First-principles data

Al6GaBN8 in #115 / DFT-PBEsol / bulk modulus B0 213 GPa
AgCNS in #8 / DFT (LDA) / computed bandgap energy 2.0 eV [expt.: AgCNS (C2/c): band gap = 3.4 eV (powder, nanostructure, diffuse reflectance)]